Calculated properties

Crystal; Symmetry; System; Method; Remark; Result; experiment
LaAgTa2O7; I-4m2; -; HSEsol; -; calculated band gap 2.65 eV; -
Cd2ZnSeTe2; P3m1; (0001) biaxial strain, ε = +0.75%; DFT (PBE); -; electron effective mass 0.06 electron masses; -
MnFePt2; I-4m2; -; DFT (PBE); -; "lattice constant a 3.780 Å; lattice constant c 8.052 Å; density 14.46 g/cm³; mean distance to the nearest neighbour 2.673 Å"; -
Ga5AlSb6; P3m1; -1.5% biaxial strain in the (11-20) plane; DFT (r2SCAN); -; strain normal to the (11-20) plane 0.872 %; -
Ti2MnFe; P4/mmm; -; DFT (PBE); -; calculated band gap 0.00 eV; -
TaN; P6_3mc; -; PW91; doubtful: it includes the strain energy of another functional's geometry; energy relative to the P-62m structure 412.0 meV/atom; -
rock salt CsI; -; -; PET-OMAD-S+D3(BJ) (machine-learned potential); -; bulk modulus 12 GPa; CsI (Pm-3m): bulk modulus 12.6 GPa (295 K, average of room-temperature measurements in Landolt-Börnstein)
TaWSi2C4; P3m1; (0001) biaxial strain, ε = -2.4%; PET-OMat-S (machine-learned potential); -; "energy relative to the unstrained cell 16.03 meV/atom; mean in-plane stress, positive in tension -8.971 GPa"; -
ordered W0.5Mo0.5N; C2/m; -; PET-MAD-S 1.6 (machine-learned potential); -; formation energy -0.41 eV per atom; -
Cu2Sb2Se5; -; 2D slab, under an in-plane biaxial strain of +2%; vdW-DF-cx; -; work function 5.12 eV; -
Au2SiS3; Cc; -; DFT (PBE); -; mean distance from the Si site to its 4 nearest neighbours 2.167 Å; -
TiNbAl4; Amm2; -; DFT (PBE); -; density of states within about 0.2 eV of the Fermi level 0.630 states/eV per atom; -
SbBN2; R3m; -; SCAN; -; "density of states within about 0.2 eV of the Fermi level 0.221 states/eV per atom; mean Fermi velocity 5.179 10⁵ m/s"; -
CsAg2Cl3; Cmcm; -; rev-vdW-DF2; -; formation energy -1.10 eV per atom; -
HfSeO5; Pnma; -; DFT (r2SCAN); -; electron effective mass 0.65 electron masses; -
InFeNAs; P3m1; -; DFT (PBEsol); -; formation energy 0.06 eV per atom; -
MnFeCo3Ni3; P-4m2; under biaxial strain of +3.6% in the (001) plane, other dimensions fixed; DFT (PBEsol); -; "density of states within about 0.2 eV of the Fermi level 1.145 states/eV per atom; largest spin moment on one atom 3.125 μB; mean in-plane stress, positive in tension 12.54 GPa"; -
ordered Ba0.5Sr0.5TiO3; Pm; -; DFT (r2SCAN); -; calculated smallest direct gap 3.060 eV; Ba0.5Sr0.5TiO3 (alloy, Pm-3m): smallest direct gap 3.96 eV (film, optical transmittance)
SnVN2F2; Pm; -; HSE03; -; magnetic moment 0.17 μB per atom; -
polar orthorhombic ZrO2; -; -; DFT (PBEsol); -; volume 11.3 Å³ per atom; volume 11.28 Å³/atom (diffraction)
TaNb3C4; Imm2; -; DFT (PBEsol); -; volume 11.3 Å³ per atom; -
MnFe2; Fmmm; -; DFT (PBE); -; "lattice constant a 2.796 Å; lattice constant b 3.980 Å; lattice constant c 12.07 Å; density 8.238 g/cm³; mean distance to the nearest neighbour 2.432 Å"; -
ordered Nb0.75Ta0.25O2; C222; pressure: 16 GPa; DFT (r2SCAN); doubtful: the average over energy may be far from the value at the Fermi level itself, and can even change the other way; density of states within about 0.4 eV of the Fermi level 0.157 states/eV per atom; -
Ag2Y; Fd-3m; using the Li2Y cell parameters; DFT (LDA); -; bulk modulus 61 GPa; -
geikielite (MgTiO3); -; -; DFT (r2SCAN); without LO-TO splitting; highest zone-center phonon 717 cm⁻¹; highest zone-centre phonon 714 cm⁻¹ (powder, 293 K, Raman spectroscopy)
Cu2NiSn; Amm2; -; DFT (PBE); doubtful: it includes the strain energy of another functional's geometry; formation energy -0.04 eV per atom; Cu2NiSn (alloy, Fm-3m): formation enthalpy -56.39 kJ/mol (298 K, tin solution drop calorimetry)
W2MoReS8; P3m1; (0001) biaxial strain, ε = -1.6%; PBE+D3(BJ); -; strain normal to the (0001) plane 0.938 %; -
GeSe2; -; 2D slab, using the HfSe2 cell parameters; DFT (r2SCAN); -; ionization energy 6.38 eV; -
ordered Sc0.5In0.5N; R-3m; -; DFT (PBE); -; "hole mass (harmonic mean over directions) 0.421 m_e; shear modulus (Hill average) 100.2 GPa; Young's modulus (Hill average) 253.5 GPa; elastic constant C11 357.0 GPa; elastic constant C12 103.7 GPa"; -
Ta2Nb2WC5; R-3m; (0001) biaxial strain, ε = +2%; DFT (PBE); doubtful: the k-mesh, or the interpolation on it, may be too coarse; density of states within about 0.2 eV of the Fermi level 0.379 states/eV per atom; -
MoSeTe; Pmmn; -; DFT (r2SCAN); doubtful; electron effective mass 0.56 electron masses; -
Sr2HfSnO6; P4/mmm; -; r2SCAN+rVV10; -; formation energy -3.11 eV per atom; -